NTi₃Zn₃ [Fd3̄m, no. 227] by r²SCAN+rVV10 (remark: the magnetic order is undecided) -> largest atomic magnetic moment 0.18 Bohr magnetons, magnetization 0.00 T, magnitude of the spin polarisation P at the Fermi energy 0.00 %, energy change from FM to the most stable non-FM ordering -1 meV per magnetic atom
Ca₂STe [I4̄2d, no. 122] by hybrid DFT (HSE06) -> calculated min. direct gap 3.41 eV, bandgap calculated with spin–orbit coupling (SOC) 3.08 eV
Ag₂AlInSe₄ [I4̄, no. 82] by hybrid DFT (HSE06) -> heat of formation -0.66 eV atom⁻¹
CoTi₂Zr [P4/mmm, no. 123] by DFT (r2SCAN) -> shear modulus 62 GPa, E 158 GPa
Na2Mg3F8 [C2/m] by hybrid DFT (HSE06) -> calculated band gap 9.14 eV
HfN₃Sc₂ [P3̄m1, no. 164] by DFT (r2SCAN) -> heat of formation -2.15 eV atom⁻¹
CuPdSr [Imma, no. 74], (103)-oriented surface by DFT (r2SCAN) -> surface energy per unit area 0.78 J/m²
layered lithium chromium oxide by r²SCAN+U -> bulk modulus 139 GPa [experimental value: bulk modulus 161 GPa (powder, 300 K, synchrotron X-ray diffraction in a diamond anvil cell with neon)]
beta-NiO₄U by r²SCAN+U+rVV10 -> largest atomic magnetic moment 1.68 Bohr magnetons, magnetization 0.00 T, energy change from FM to the most stable non-FM ordering -3 meV per magnetic atom
Ag₂BiPd₅ [I4/mmm, no. 139] by DFT (r2SCAN) -> volume 16.6 Å^3/atom
BaSe₃Y₂ [P3̄m1, no. 164], V_Se⁰, under selenium-rich conditions by r²SCAN+rVV10 -> formation enthalpy 4.59 eV
Ca₃P₄Pd₄ [Pmmm, no. 47] by DFT (r2SCAN) -> heat of formation -1.06 eV atom⁻¹
La₄Rh₃ [I4̄3d, no. 220] by r²SCAN+rVV10 -> shear modulus 19 GPa, E 52 GPa
Gd5Ni2Bi [I4/mcm], (001) surface by RPBE -> RPBE adsorption energy of O -2.699 eV
NiV₂O₆ (nickel metavanadate) [C2/m, no. 12], (001)-oriented surface, on: anion by r²SCAN+U -> adsorption energy of atomic hydrogen on a surface anion -0.42 eV
BiHgPt₂ [P6̄m2, no. 187] by r²SCAN+rVV10 -> bulk modulus 130 GPa
SrCaMnO4 [I4mm], (001) surface by DFT (r2SCAN) -> surface energy per unit area 0.77 J/m²
NbO₄Sr₂ [Cmce, no. 64] by DFT (r2SCAN) -> largest atomic magnetic moment 0.30 Bohr magnetons, magnetization 0.00 T, magnitude of the spin polarisation P at the Fermi energy 0.00 %, energy change from FM to the most stable non-FM ordering -4 meV per magnetic atom
Bi2MgO4 [C2/m] by DFT (r2SCAN) (remark: no self-trapped carrier was found) -> energy gain on self-trapping of an excess electron 0.00 eV
β-lead tellurite by DFT (r2SCAN) -> heat of formation -1.22 eV atom⁻¹
O₁₄SnTi₃Y₄ [R3̄m, no. 166] by hybrid DFT (HSE06) -> calculated min. direct gap 4.79 eV
Cd2P2Se6 [R-3] by r²SCAN+rVV10 -> heat of formation -0.41 eV atom⁻¹
CaIn₅Pd [P4/mmm, no. 123] by DFT (PBEsol) -> shear modulus 27 GPa, E 71 GPa
Ga₅Ti₂Zr [P4/mbm, no. 127] by r²SCAN+rVV10 -> magnetic moment per atom 0.00 μB/atom
LaRuGa3 [Pm-3m] by r²SCAN+rVV10 -> calculated band gap 0.00 eV
HfGa2 [I41/amd] by DFT (r2SCAN) -> magnetic moment per atom 0.00 μB/atom
YZr4N5 [R-3m] by DFT (r2SCAN) -> ρ 6.97 g/cm3, E_compound − E_competing phases 15 meV/atom, E_coh 7.03 eV atom⁻¹, N(E_F) 0.28 per eV per atom
Al₂NZr₃ [P4₁32, no. 213] by DFT (r2SCAN) (remark: the magnetic order is undecided) -> largest atomic magnetic moment 0.07 Bohr magnetons, magnetization 0.06 T, magnitude of the spin polarisation P at the Fermi energy 30 %
BiTe₃Y [R3m, no. 160] by r²SCAN+rVV10 -> volume 34.5 Å^3/atom
O₇Ta₂Th [C2/m, no. 12] by DFT (r2SCAN) -> ρ 9.37 g/cm3, E_compound − E_competing phases -18 meV/atom, E_coh 7.61 eV atom⁻¹
C₂PbZr₃ [P6₃/mmc, no. 194] by DFT (r2SCAN) -> bulk modulus 148 GPa
GeAs4Se8 [F-43m] by hybrid DFT (HSE06) -> calculated min. direct gap 1.49 eV, bandgap calculated with spin–orbit coupling (SOC) 0.85 eV